Simulation summary

1. Ga2Sc4O in I4/mmm, no. 139: OFR2 (remark: doubtful: the average over energy may be far from the value at the Fermi level itself, and can even change the other way) electronic density of states near the Fermi level (within about 0.2 eV) 0.460 states/eV per atom
2. NiPtTi2Si2 in R3m, no. 160, under uniaxial strain of +2.4% in the [11-20] direction: HSE12s (remark: doubtful: the result may have an error that comes from the set-up or the analysis) median of the energy distribution of optical transitions 3.213 eV
3. CuPd2Zr in I4/mmm, no. 139: DFT-LDA electronic density of states near the Fermi level (within about 0.2 eV) 0.393 states/eV per atom, average vF 5.142 10⁵ m/s
4. Hf2PtS2Se4 in Cm, -2% uniaxial strain along [001]: MACE-MPA-0+D3(BJ) (machine-learned potential) energy relative to the unstrained structure 1.008 meV per atom, longitudinal stress in uniaxial tension (+) or compression (−) -0.698 GPa
5. Ni2Co2Ir in P4/n, no. 85: MACE-MPA-0 (machine-learned potential) volume per atom 11.8 Å3/atom
6. CsCl-type YIn: optB88-vdW volume per atom 26.5 Å3/atom [experimental value: volume 27.65 Å³/atom (diffraction)]
7. AgCuY2Se4 in Pm, no. 6, +1.2% equibiaxial strain in (001): r2SCAN meta-GGA orientationally averaged effective hole mass (harmonic average) 0.544 m_0, energy relative to the unstrained structure 2.167 meV per atom, average in-plane stress (tensile positive) 1.223 GPa
8. C18Br6 in Fdd2, no. 43: DD-RSH-CAM theoretical energy band gap 2.55 eV
9. Cd2MgCaBa2P2As2 in Cm, no. 8: HSE06 hybrid DFT volume per atom 26.3 Å3/atom
10. BAl2N2As in P3m1, no. 156: HSE12s me* 0.28 m_0
11. M'-TaYO4, strained +3.6% in shear between [010] and [001]: r2SCAN meta-GGA theoretical energy band gap 4.58 eV [experimental value: TaYO4 (P2/c): optical gap 5.1 eV (at an unstated temperature, from absorption and luminescence, on a powder)]
12. Hf5MoNi4 in P4/mmm, on the lattice of Hf5MoRu4: DFT (PBEsol) elastic tensor component C33 184.3 GPa, elastic tensor component C44 42.74 GPa, ν_VRH 0.352, speed of sound (longitudinal, polycrystalline) 3.976 km/s, polycrystalline shear wave velocity 1.899 km/s, Debye temperature from elastic wave velocities 248.5 K
13. PbMgS2 in Pmc21, no. 26, lattice parameters set to MgHgS2 values: DFT (PBEsol) theoretical direct gap Eg,dir 0.894 eV
14. ZnHg2PbTe4 in I-4, no. 82: SG4 theoretical direct gap Eg,dir 1.049 eV
15. Al2In4PAs5 in P3m1, no. 156: HSEsol theoretical energy band gap 1.02 eV
16. K2NiF4-type Ca2GeO4: PET-OMat-S (machine-learned potential) volume per atom 12.1 Å3/atom [experimental value: Ca2GeO4 (Pnma): volume 14.46 Å³/atom (295 K, diffraction)]
17. Ag3Co5 in Pmm2, no. 25: revTPSS magnetic moment 1.14 μB per atom
18. IrCdF6 in R-3, no. 148: SevenNet-0 (machine-learned potential) (remark: without LO-TO splitting) ω_max(Γ) 567 cm⁻¹
19. chalcopyrite SnCdP2: HSEsol theoretical direct gap Eg,dir 1.095 eV [experimental value: band gap 1.14 eV]
20. PuPd2Si2 in I4/mmm, +0.8% biaxial strain in the (110) plane: DFT (PBEsol) lattice parameter a 4.017 Å, lattice parameter c 10.33 Å, density ρ 10.22 g/cm^3, mean nearest-neighbor separation 2.528 Å, shortest center-to-vertex distance in the Si coordination polyhedron 2.340 Å, longest Si–neighbour distance in the first coordination sphere 2.455 Å
21. C8H9NSe in P-1: rev-vdW-DF2 theoretical direct gap Eg,dir 2.061 eV
22. NiAg2W3 in P4/mmm, no. 123, lattice parameters set to W3Ir2Ni values: r2SCAN meta-GGA B0 295 GPa
23. Al4CuYGe2 in R-3m, no. 166: r2SCAN meta-GGA lattice parameter a 4.121 Å, lattice parameter c 30.58 Å, density ρ 4.492 g/cm^3, mean nearest-neighbor separation 2.540 Å
24. Sn5SSe3Te in I4mm, no. 107, lattice parameters set to Pb5SSe3Te values: mBEEF theoretical energy band gap 0.44 eV
25. GaCo9Sc2 in P4/mmm, no. 123: r2SCAN meta-GGA electronic density of states near the Fermi level (within about 0.4 eV) 0.691 states/eV per atom, spin polarization near EF -76.19 %, largest local magnetic moment (spin contribution) 1.614 Bohr magnetons
26. Ga2Se2Te in I41md, -1% biaxial strain in the (100) plane: r2SCAN meta-GGA orientationally averaged effective hole mass (harmonic average) 0.473 m_0, energy relative to the unstrained structure 1.266 meV per atom, average in-plane stress (tensile positive) -0.610 GPa
27. Sn3Se4 in C2/m, no. 12: PET-OMAD-S (machine-learned potential) volume per atom 27.1 Å3/atom
28. C10H12Br2CuN4O2 in P-1, no. 2: Hartree-Fock magnetic moment 0.03 μB per atom
29. hexagonal BaF2: WC theoretical energy band gap 5.87 eV [experimental value: BaF2 (Fm-3m): band gap 10.6 eV (probably a direct gap, at 298 K, by two-photon absorption)]
30. Mn2GeCl6 in P-31m, no. 162: rev-vdW-DF2 (remark: without LO-TO splitting) ω_max(Γ) 238 cm⁻¹
31. AlPd2Ni3 in C2/m, no. 12: LDA (VWN) electronic density of states near the Fermi level (within about 0.2 eV) 1.108 states/eV per atom
32. SnS in P63mc, no. 186, pressure: 1.5 GPa: B1WC (remark: doubtful: it includes the strain energy of another functional's geometry) relative enthalpy (rocksalt structure taken as zero) 201.2 meV per atom